Computed values

rev-vdW-DF2 predicts that orthorhombic CoPbH3 (space group Cmcm, #63) has a volume per atom of 11 Å3/atom. PET-OMat-S (machine-learned potential) predicts that B2 NbRu has a volume per atom of 16 Å3/atom. As measured, it has a volume of 16.14 Å³/atom (diffraction). MACE-MPA-0 (machine-learned potential) gives tetragonal ordered BaZr0.5Hf0.5O3 (space group P4/mmm, #123) a volume per atom of 15 Å3/atom. DFT (PBEsol) gives CoNi2Si6 (space group Immm) (+3% uniaxial strain along [100]) a volume per atom of 13 Å3/atom. rev-vdW-DF2 gives PbZnS2 (space group P3m1) a volume per atom of 26 Å3/atom. r2SCAN+rVV10 gives trigonal GeBiGa3Te7 (space group P3m1, #156) (biaxially strained by +1.5% in the (0001) plane) a volume per atom of 29 Å3/atom. PET-OMAD-S+D3(BJ) (machine-learned potential) gives rhombohedral boron subphosphide (space group R-3m, #166) (-0.5% [0001] uniaxial strain) a volume per atom of 8 Å3/atom. MACE-MPA-0 (machine-learned potential) gives orthorhombic Hf2ZrNbO8 (space group Pmm2, #25) a volume per atom of 11 Å3/atom.